DFT results

We ran r²SCAN+rVV10 on trigonal Tl$_{2}$SrSb$_{4}$Si$_{4}$O$_{20}$ (space group P-31m) and found that its atomic volume is 15 Å3/atom.

When tetragonal Sr$_{2}$Pt (space group I4/mcm) is calculated with r²SCAN, the atomic volume is 32 Å3/atom.

We ran r²SCAN+U on WO2 (space group P212121) and found that its atomic volume is 11 Å3/atom. When WO2 (P21/c) is measured, the volume is 11.09 Å³/atom (diffraction).

When TiMnCoGe (space group F-43m) is calculated with r²SCAN, the atomic volume is 12 Å3/atom.

We ran r²SCAN on tetragonal Ti$_{2}$NbWC$_{4}$ (space group I-4m2) and found that its atomic volume is 10 Å3/atom.

We ran r²SCAN on TaMnCo2 (space group Fm-3m) and found that its atomic volume is 13 Å3/atom.

When monoclinic Ta$_{3}$O$_{5}$F$_{4}$ (space group C2/m) is calculated with r²SCAN, the atomic volume is 15 Å3/atom.

We ran r²SCAN on orthorhombic NiBeAl$_{3}$ (space group Cmcm) and found that its atomic volume is 14 Å3/atom.